Q: What does r²SCAN+D3(BJ) give for a (001) slab of Ge3Si3Ta2W (C2) (13.2 Å film)?
A: The electronic DOS in a window of about ±0.2 eV centered on the Fermi energy is 0.495 states/eV per atom.

Task: estimate the r²SCAN+D3(BJ) result for ScSbSeTe2 (C2/m).
Answer: m_h* (harmonic average over directions) 0.398 m_e

Q: What does r²SCAN+rVV10 give for a neutral indium vacancy defect (next to 2 Co and 8 In) in CoIn8 (P31m) (27-atom cell)?
A: The electronic DOS in a window of about ±0.4 eV centered on the Fermi energy is 0.525 states/eV per atom.

Task: estimate the r²SCAN result for molybdenum substituting for aluminum in Al6Ge5 (R-3c) (1 in 24).
Answer: ΔE_sub 2.27 eV

Task: estimate the LDA result for TaCo2Al (Fm-3m).
Answer: electronic DOS in a window of about ±0.4 eV centered on the Fermi energy 0.796 states/eV per atom, degree of spin polarisation around E_F -5.79 % and largest atomic spin magnetic moment 0.711 μ_B
In the lab, TaCo2Al (Fm-3m) shows an ordered moment of 0.75 μB (for Co).

Task: estimate the PBEsol result for the (010) surface of Mg4CuIn (C2/c) (12.4 Å film).
Answer: electron work function 3.80 eV

Q: What does HSE06 give for a (11-20) slab of MgRh4Zr3 (R-3m) (6.8 Å film) (remark: doubtful: it includes the strain energy of another functional's geometry)?
A: The E_surf is 1.61 J m-2.

Task: estimate the PBEsol result for Sc4C2Bi (R-3m).
Answer: enthalpy of formation -0.61 eV per atom

Q: What does LDA give for Al5AsInN5 (P3m1)?
A: The electronic DOS in a window of about ±0.4 eV centered on the Fermi energy is 0.122 states/eV per atom.

Q: What does MS2 give for F2HfO6P2 (P-3m1)?
A: The effective mass of electrons is 0.99 m_e.

Q: What does r²SCAN give for a (010) slab of CuRh5 (C2/m) (3.8 Å film)?
A: The electron work function is 5.06 eV.

Q: What does rVV10 give for PtS4Se2Ta2 (C2/m)?
A: The enthalpy of formation is -0.86 eV per atom.